GdInO₃ (P6₃/mmc) | DFT-r2SCAN | net magnetization: 0.0 Bohr magnetons per atom
Ba₃Lu₄O₉ (R32) | DFT-r2SCAN | net magnetization: 0.0 Bohr magnetons per atom
CdIn2GeAs4 (I-42m) | HSEsol | net magnetization: 0.0 Bohr magnetons per atom
Na₂ZnSnS₄ (Pmn2₁) | DFT-HSE06 | net magnetization: 0.0 Bohr magnetons per atom
Mn₂FeSbO₆ (P2₁/c) | r2SCAN+U | net magnetization: 0.0 Bohr magnetons per atom; vs experiment: Mn2FeSbO6 (ilmenite-type, Fe/Sb disordered, R-3): saturation moment per atom 0.435 μB (ceramic, 10 K, SQUID magnetometry)
MnNi₆As (P4/mmm) | DFT-r2SCAN | net magnetization: 0.9 Bohr magnetons per atom
Ca₂Fe₇O₁₁ (C2/m) | r2SCAN+U | net magnetization: 0.0 Bohr magnetons per atom
LaPtCuSn₂ (P2₁/m) | DFT-r2SCAN | net magnetization: 0.0 Bohr magnetons per atom